{"formula": "Cu₃Mg₂P", "sg": "P6₃/mmc", "case": "(101̄0) surface plane, 4.3 Å film", "xc": "r²SCAN", "nearest-neighbor distance averaged over all atoms [Å]": 2.513, "geometric slab thickness excluding atomic radii [Å]": 2.942, "minimum distance between any two atoms [Å]": 2.379}
{"formula": "FeSi2", "sg": "Fm-3m", "xc": "PBEsol", "volume [Å³ per atom]": 12.7, "measured": "FeSi2 (P4/mmm): volume 12.47 Å³/atom (diffraction)"}